First-principles data

HfWC2 [P-3m1]
functional: DFT-PBEsol
density of states within about 0.2 eV of the Fermi level: 0.422 states/eV per atom
mean Fermi velocity: 3.940 10⁵ m/s
Drude plasma energy (mean over directions): 4.017 eV
Drude plasma energy (in the basal plane): 3.933 eV
Drude plasma energy (along c): 4.179 eV
resistivity times mean free path, ρλ (mean over directions): 12.75 10⁻¹⁶ Ω m²

rock salt ZrC [Fm-3m]
functional: DFT-PBE
density of states within about 0.2 eV of the Fermi level: 0.154 states/eV per atom
mean Fermi velocity: 5.622 10⁵ m/s

bcc Ta, pressurized to 1.5 GPa
functional: optB88-vdW
density of states within about 0.2 eV of the Fermi level: 1.361 states/eV per atom
mean Fermi velocity: 5.936 10⁵ m/s
Drude plasma energy (mean over directions): 8.959 eV
resistivity times mean free path, ρλ (mean over directions): 4.154 10⁻¹⁶ Ω m²
measured: Ta (Im-3m) at ambient pressure: plasma energy 7.2 eV (295 K, Drude fit)

MoAg [Pmma]
functional: PW91
density of states within about 0.2 eV of the Fermi level: 0.878 states/eV per atom
mean Fermi velocity: 3.705 10⁵ m/s

Mo [Im-3m]
functional: revPBE
density of states within about 0.2 eV of the Fermi level: 0.629 states/eV per atom
mean Fermi velocity: 7.787 10⁵ m/s
Drude plasma energy (mean over directions): 8.427 eV
resistivity times mean free path, ρλ (mean over directions): 6.183 10⁻¹⁶ Ω m²
measured: plasma energy 7.2 eV (295 K, Drude fit); Mo (Im-3m): product of resistivity and mean free path 6.2 10⁻¹⁶ Ω m² (film, 295 K, by Fuchs' model, Fuchs-Sondheimer fit of resistivity against thickness)

C15 HfZn2
functional: DFT-r2SCAN
density of states within about 0.2 eV of the Fermi level: 1.050 states/eV per atom

alpha-La
functional: DFT-PBEsol
density of states within about 0.2 eV of the Fermi level: 1.528 states/eV per atom
mean Fermi velocity: 2.993 10⁵ m/s
shear modulus (Hill average): 19.39 GPa
Young's modulus (Hill average): 46.85 GPa
elastic constant C11: 55.16 GPa
elastic constant C12: 16.57 GPa
measured: shear modulus 14.9 GPa (dhcp), Young's modulus 37.9 GPa

hexagonal RuAl [P63/mmc], in the AgAl lattice
functional: rev-vdW-DF2
density of states within about 0.2 eV of the Fermi level: 1.253 states/eV per atom
mean Fermi velocity: 3.044 10⁵ m/s

AgCd [Pm-3m], +1.2% uniaxial strain along [111]
functional: DFT-r2SCAN
density of states within about 0.2 eV of the Fermi level: 0.241 states/eV per atom
mean Fermi velocity: 16.09 10⁵ m/s
Drude plasma energy (mean over directions): 9.323 eV
Drude plasma energy (in the basal plane): 9.284 eV
Drude plasma energy (along c): 9.402 eV
resistivity times mean free path, ρλ (mean over directions): 9.037 10⁻¹⁶ Ω m²

WC-type NbN [P-6m2], uniaxial strain ∥ [11-20]: +2%, transverse dimensions constant
functional: DFT-PBE
density of states within about 0.2 eV of the Fermi level: 0.116 states/eV per atom
energy relative to the unstrained cell: 7.499 meV/atom
uniaxial stress, positive in tension: 10.73 GPa

tetragonal TiTaAl2 [P4/mmm]
functional: DFT-PBEsol
density of states within about 0.2 eV of the Fermi level: 0.675 states/eV per atom
shear modulus (Hill average): 70.49 GPa
Young's modulus (Hill average): 181.5 GPa
elastic constant C11: 288.0 GPa
elastic constant C12: 52.53 GPa
elastic constant C13: 98.18 GPa

cubic LaAg [Pm-3m], in the LaZn lattice
functional: DFT-PBE
density of states within about 0.2 eV of the Fermi level: 1.071 states/eV per atom
mean Fermi velocity: 4.648 10⁵ m/s

IrCuAl [P3m1]
functional: DFT-PBE
density of states within about 0.2 eV of the Fermi level: 0.437 states/eV per atom
mean Fermi velocity: 5.514 10⁵ m/s

tetragonal W2N [I41/amd]
functional: r2SCAN+D3(BJ)-ATM
density of states within about 0.2 eV of the Fermi level: 0.533 states/eV per atom
Drude plasma energy (mean over directions): 5.714 eV
Drude plasma energy (in the basal plane): 5.947 eV
Drude plasma energy (along c): 5.216 eV
resistivity times mean free path, ρλ (mean over directions): 8.445 10⁻¹⁶ Ω m²
resistivity times mean free path, ρλ (in the basal plane): 7.941 10⁻¹⁶ Ω m²

epsilon-Ti2N
functional: DFT (LDA)
density of states within about 0.2 eV of the Fermi level: 0.474 states/eV per atom

Ti2CS MAX phase, pressurized to 10 GPa
functional: DFT (LDA)
density of states within about 0.2 eV of the Fermi level: 0.226 states/eV per atom